| Compound | Symmetry | Case | expt. | Theory | Cell volume per atom [Å³ per atom] |
|---|---|---|---|---|---|
| AsGaIn3P3 | #25 | -2.4% equibiaxial strain in (001) | - | PET-OMat-S+D3(BJ) (machine-learned potential) | 24.2 |
| N6Nb5Ti | #65 | - | - | DFT (PBE) | 10.6 |
| Fe4Co3Ni | P4/mmm | - | - | EAM (force field) | 11.4 |
| FeNiPdPt | #47 | +2.4% equibiaxial strain in (010) | - | DFT (PBE) | 13.9 |
| O3VY | #74 | - | O3VY (Pnma): volume 11.14 Å³/atom (diffraction) | SevenNet-l3i5 (machine-learned potential) | 11.9 |
| AlGaNSb | #7 | +1% [001] uniaxial strain | - | DFT (PBE) | 18.8 |
| GeO4Si | #65 | - | - | PW91 | 8.9 |
| Ge2MgN4Sn | #8 | - | - | PET-MAD-S 1.6 (machine-learned potential) | 13.3 |
| Al8Cr4Lu | #139 | under 4 GPa pressure | - | SevenNet-l3i5 (machine-learned potential) | 14.8 |
| Ba3Cr2SnO9 | P63mc | - | - | PBE+U | 13.8 |
| lithium hexafluorostannate | #162 | +1% [11-20] uniaxial strain | - | r2SCAN meta-GGA | 10.7 |
| CHf5N5Ta | #156 | - | - | PET-OMAD-S (machine-learned potential) | 11.4 |
| HgPbTe2 | #166 | - | - | rSCAN | 31.6 |
| AsB2GaN2 | #156 | under 5 GPa pressure | - | DFT-LDA | 9.9 |
| NbSe4W | #164 | - | - | GFN1-xTB (tight binding) | 18.3 |
| C2InSc6Zn | #123 | - | - | MACE-MPA-0 (machine-learned potential) | 18.3 |
| boron suboxide | #166 | +1.6% [1-100] uniaxial strain | unstrained B6O (R-3m): volume 7.34 Å³/atom (diffraction) | r²SCAN+rVV10 | 7.4 |
| cubic bismuth ferrite | - | - | BiFeO3 (R3c): volume 12.46 Å³/atom (298 K, diffraction) | PET-OMat-S (machine-learned potential) | 12.2 |
| CoNi2Si6 | #71 | +2.25% equibiaxial strain in (001) | - | CHGNet 0.3.0 (machine-learned potential) | 13.2 |
| AsAuBiBr | #160 | -1.6% [1-100] uniaxial strain | - | PBE+D3(BJ) | 27.0 |
| PbGaGeH | P3m1 | - | - | DFT (PBEsol) | 18.3 |
| tetragonal yttrium dicarbide | - | +1% equibiaxial strain in (100) | unstrained YC2 (I4/mmm): volume 13.95 Å³/atom (diffraction) | MACE-MPA-0 (machine-learned potential) | 14.2 |
| SnOS | P-4m2 | - | - | PET-OMAD-S+D3(BJ) (machine-learned potential) | 17.7 |
| NaCl-type silver iodide | - | - | AgI (P6mm): volume 34.45 Å³/atom (diffraction) | r2SCAN meta-GGA | 28.7 |